Computed values

1. MoB$_{2}$ (space group R$\bar{3}$m): optB86b-vdW computed VBM–CBM gap 0.00 eV [experimental value: MoB2 (phase not stated): band gap 0 eV (a metal, no gap)]
2. double perovskite MgLa$_{2}$GeO$_{6}$: HSE computed VBM–CBM gap 6.12 eV
3. W$_{3}$Te$_{2}$S$_{4}$ (space group Fmm2): r2SCAN+rVV10 computed VBM–CBM gap 0.87 eV
4. ZnMgTe$_{2}$ (space group I$\bar{4}$2d): HSE computed VBM–CBM gap 2.79 eV
5. Γ phase (Zn$_{9}$Fe$_{4}$): r²SCAN computed VBM–CBM gap 0.00 eV
6. NiPrLaN$_{2}$ (space group Pnma): r²SCAN (remark: 4f levels left out) computed VBM–CBM gap 0.00 eV
7. Al$_{3}$GaN$_{4}$ (space group Pm): r²SCAN computed VBM–CBM gap 4.15 eV [experimental value: Al3GaN4 (alloy, P63mc): band gap 5.2 eV (film, doped, 295 K, photoluminescence)]
8. Gd$_{2}$AsO$_{2}$ (space group Cmce): HSE computed VBM–CBM gap 1.20 eV
9. GaAg$_{2}$Rb$_{3}$S$_{4}$ (space group P2$_{1}$/c): HSE computed VBM–CBM gap 3.07 eV
10. Mn$_{5}$Li$_{2}$O$_{10}$ (space group P$\bar{1}$): r2SCAN+U computed VBM–CBM gap 1.13 eV
11. In$_{2}$ZnSe$_{3}$ (space group P3m1): r²SCAN computed VBM–CBM gap 0.91 eV
12. Mo$_{2}$WZn$_{2}$O$_{8}$ (space group Cmc2$_{1}$): HSE computed VBM–CBM gap 2.80 eV